Formula	Space group	Case	Functional	Remark	Result	observed
6H-SiC	P63mc	started as P63mc (form 2)	PET-OMat-S (machine-learned potential)	-	formation energy from the elements -0.3 eV per atom	formation enthalpy = -65.2 kJ/mol, or -0.338 eV/atom (6H, 298 K)
Nowotny–Juza LiZnAs	-	-	DFT (PBEsol)	-	mean atomic volume 17 Å³/atom	-
NaLi3I4	Pm-3m	-	PBE+D3	doubtful	harmonic average of the effective mass of holes over crystal directions 0.697 m_0	-
trigonal ScGaN2	P3m1, No. 156	at 10 GPa	PET-OMat-S (machine-learned potential)	-	mean atomic volume 12 Å³/atom	-
NaCl-type ScAs	-	at 4 GPa	DFT (PBEsol)	-	lattice parameter a 5.339 Å; theoretical density 5.231 g/cm3; mean NN distance 2.670 Å; shortest bond length from Sc to its first coordination sphere 2.670 Å; maximum first-shell Sc–neighbour separation r_max 2.670 Å; volume change -3.907 %	ScAs (NaCl type, Fm-3m) at ambient pressure: a = 5.48 Å
trigonal HfTi3Al2C2	P3m1, No. 156	-	DFT (PBEsol)	-	bulk elastic modulus 143 GPa	-
LiBaF3	Pm-3m	+3% uniaxial strain along [001]	DFT (PBEsol)	without LO-TO splitting	maximum zone-center phonon frequency (no LO-TO splitting) 413 cm⁻¹	-
fcc Ir	Fm-3m, No. 225	-	DFT (PBE)	-	DOS within ~0.2 eV of EF 0.890 states/eV per atom; Fermi-surface average of vF 8.091 10⁵ m/s; free-carrier plasma energy averaged over all directions 10.70 eV; orientationally averaged ρλ figure of merit 3.705 10⁻¹⁶ Ω m²	Ir (Fm-3m): product of resistivity and mean free path = 3.8 10⁻¹⁶ Ω m² (film, 295 K, by Fuchs' model, Fuchs-Sondheimer fit of resistivity against thickness)
CuAu-ordered GaAlN2	-	-	DFT (PBEsol)	without LO-TO splitting	maximum zone-center phonon frequency (no LO-TO splitting) 687 cm⁻¹	-
fcc Ag	-	-	DFT (PBE)	-	bulk elastic modulus 92 GPa	bulk modulus = 103.6 GPa
tetragonal TaRhCoAl	P4mm, No. 99	-	DFT (PBEsol)	doubtful	e-ph coupling constant 0.557	-
cubic Be3HgTe4	P-43m, No. 215	-	DFT (PBE)	-	ΔE_mix vs. F-43m HgTe and F-43m BeTe 69.68 meV atom⁻¹	-